Task: estimate the WC result for the (0001) face of 2H-Ag (7.2 Å thick film).
Answer: work function 4.63 eV
Measurements on Ag (Fm-3m) find a work function of 4.26 eV (flagged relatively uncertain, photoemission).

Q: What does revPBE+SOC give for the (0001) face of platinum silicide Pt2Si3 (P63/mmc) (12.1 Å thick film)?
A: The work function is 4.23 eV.

Task: estimate the GGA-PBEsol result for the (10-10) face of δ′-NbN (P63/mmc) (10.2 Å thick film).
Answer: work function 3.77 eV
In experiments on NbN (phase not stated), the work function is 3.92 eV.

Task: estimate the GGA-PBEsol result for the (11-20) face of RuIr intermetallic (P-6m2) (6.8 Å thick film).
Answer: work function 4.72 eV

Task: estimate the r²SCAN result for a neutral missing sulfur atom (VS) in a sheet of zirconium sulfide ZrS2 (36-atom simulation cell).
Answer: work function 5.07 eV

Task: estimate the DFT-LDA result for a sheet of C (R-3m) (1 layer).
Answer: work function 4.65 eV
In experiments on C (P63/mmc), the work function is 4.8 eV (film, 7 layers, Kelvin probe force microscopy in ultra-high vacuum).

Task: estimate the r²SCAN result for the (1 0 1) face of B2 C2 Y1 (P4/mbm) (8.8 Å thick film).
Answer: work function 3.43 eV

Task: estimate the r²SCAN result for the (010) surface of WMoGeSi3 (Amm2) (4.6 Å film).
Answer: work function 4.32 eV

Q: What does GGA-PBE give for the (0 0 1) face of manganese zinc telluride MnZnTe2 (Pnnm) (8.3 Å thick film)?
A: The work function is 4.60 eV.

Q: What does r²SCAN give for a (10-10)-oriented film of Ti (approx. thickness 13 Å, Al instead of the outermost Ti)?
A: The work function is 4.73 eV.

Q: What does GGA-PBE give for the (11-20) face of titanium molybdenum carbide TiMoC (P3m1) (4.5 Å thick film)?
A: The work function is 3.53 eV.

Task: estimate the GGA-PBEsol result for the (1 0 0) face of hafnium vanadium oxide HfVO4 (P-421m) (9.3 Å thick film).
Answer: work function 5.02 eV

Task: estimate the r²SCAN result for the (11-20) face of In2Bi intermetallic (P-6m2) (13.6 Å thick film).
Answer: work function 3.89 eV

Task: estimate the r²SCAN+D4 result for a sheet of Bi2In2As3Br3 (Cm) (3 layers) (remark: doubtful).
Answer: work function 5.41 eV

Q: What does WC give for the (0 0 1) face of cobalt nickel silicide CoNiSi4 (C2/m) (6.4 Å thick film)?
A: The work function is 4.82 eV.

Q: What does r²SCAN give for the (1 1 0) face of titanium vanadium nitride Ti2VN3 (I4/mmm) (8.3 Å thick film)?
A: The work function is 2.98 eV.

Task: estimate the r²SCAN result for the (11-20) face of Al1 B2 P3 (P3m1) (5.1 Å thick film).
Answer: work function 5.53 eV

Q: What does GGA-PBEsol give for the (1 1 0) face of Ti2RuAl intermetallic (P4/mmm) (8.8 Å thick film)?
A: The work function is 4.55 eV.

Task: estimate the GGA-PBEsol result for the (10-10) face of hafnium zirconium nitride HfZr2N3 (P-3m1) (8.3 Å thick film).
Answer: work function 3.79 eV

Task: estimate the GGA-PBE result for the (11-20) face of NiCuAl3 intermetallic (P3m1) (8.1 Å thick film).
Answer: work function 4.63 eV

Task: estimate the r²SCAN result for the (1 0 0) face of ruthenium cobalt nickel silicide RuCoNiSi6 (Imm2) (3.8 Å thick film).
Answer: work function 4.77 eV

Task: estimate the r²SCAN+rVV10 result for the (10-10) surface of PdTe2 (P-3m1) (7.0 Å film).
Answer: work function 4.89 eV

Task: estimate the r²SCAN result for the (11-20) face of titanium niobium aluminum carbide TiNbAlC (P-6m2) (4.6 Å thick film).
Answer: work function 3.74 eV

Q: What does PBEsol+D3 give for the (0 1 0) face of indium sulfide InS (Pnnm) (16.0 Å thick film)?
A: The work function is 4.47 eV.